{"formula": "NaCuNb2S4", "sg": "R3m", "xc": "r2SCAN meta-GGA", "volume [Å³/atom]": 17}
{"formula": "CuO₆Ra₂Te", "sg": "#139", "xc": "r2SCAN meta-GGA", "volume [Å³/atom]": 14}
{"formula": "Cl₅OPS", "sg": "#1", "xc": "r²SCAN+D4", "computed band gap [eV]": 2.5}
{"formula": "CrIn₂MnO₇", "sg": "#12", "xc": "r²SCAN+U", "density [g/cm³]": 6.41, "energy above competing phases [meV/atom]": 45}
{"formula": "AlHO₂", "sg": "#160", "case": "spin polarisation off", "xc": "DFT (PBE)", "computed band gap [eV]": 5.7}
{"formula": "Mn4SnSb3", "sg": "P63/mmc", "xc": "r2SCAN meta-GGA", "formation energy [eV/atom]": -0.2}
{"formula": "Br₂CsF", "sg": "#187", "xc": "r²SCAN+rVV10", "density [g/cm³]": 3.36, "energy above competing phases [meV/atom]": 54, "cohesive energy [eV/atom]": 2.62}
{"formula": "BeNa₆O₄", "sg": "#186", "xc": "r2SCAN meta-GGA", "net magnetic moment [μB/atom]": 0.0}
{"formula": "Ca2RuO3Cl", "sg": "Pc", "xc": "r²SCAN+rVV10", "net magnetic moment [μB/atom]": 0.0}
{"formula": "AcAu2", "sg": "C2/m", "case": "no spin", "xc": "r2SCAN meta-GGA", "formation energy [eV/atom]": -0.9}
{"formula": "Y3SbTe2Cl2", "sg": "Cmmm", "xc": "r2SCAN meta-GGA", "electronic permittivity by r2SCAN": 7.17}
{"formula": "AlSc₂", "sg": "#194", "xc": "r2SCAN meta-GGA", "computed band gap [eV]": 0.0}
{"formula": "FeGeNiSiY", "sg": "#44", "xc": "r2SCAN meta-GGA", "shear modulus [GPa]": 68, "Young's modulus [GPa]": 173}
{"formula": "gamma-O₂Te", "xc": "DFT (PBE)", "volume [Å³/atom]": 17, "experiment": "volume 15.23 Å³/atom (diffraction)"}
{"formula": "BaHgSe₂", "sg": "#58", "xc": "r²SCAN+rVV10", "volume [Å³/atom]": 35, "experiment": "BaHgSe2 (Pmc21): volume 30.76 Å³/atom (153 K, diffraction)"}
{"formula": "AgAs₂Sm", "sg": "#129", "xc": "r2SCAN meta-GGA", "remark": "4f moments left out", "net magnetic moment [μB/atom]": 0.0}
{"formula": "AsHgK", "sg": "#194", "xc": "DFT (PBE)", "volume [Å³/atom]": 31, "experiment": "volume 29.24 Å³/atom (diffraction)"}
{"formula": "F₃Mn", "sg": "#15", "xc": "HSE06 hybrid DFT", "volume [Å³/atom]": 14, "experiment": "volume 12.55 Å³/atom (diffraction)"}
{"formula": "Nb₃ReZr₂", "sg": "#166", "xc": "r2SCAN meta-GGA", "net magnetic moment [μB/atom]": 0.0}
{"formula": "EuGa₂H₈", "sg": "#87", "xc": "r2SCAN meta-GGA", "largest atomic moment [μB]": 6.73, "magnetisation [T]": 0.46, "lead of parallel spins over the best other order [meV per magnetic atom]": 2}
{"formula": "Ag₃Cl₆Cs₂Li", "sg": "#5", "xc": "r²SCAN+rVV10", "formation energy [eV/atom]": -1.4}
{"formula": "GeLi₅N₃", "sg": "#59", "xc": "HSE06 hybrid DFT", "computed band gap [eV]": 3.1}
{"formula": "Mn(HCO3)2", "sg": "P21/c", "xc": "r²SCAN+U+rVV10", "density [g/cm³]": 2.86, "energy above competing phases [meV/atom]": 6}
{"formula": "Mn4PbSb3", "sg": "Cmcm", "xc": "r2SCAN meta-GGA", "density [g/cm³]": 7.45, "energy above competing phases [meV/atom]": 33, "cohesive energy [eV/atom]": 3.07, "states at Fermi level [per eV per atom]": 0.39}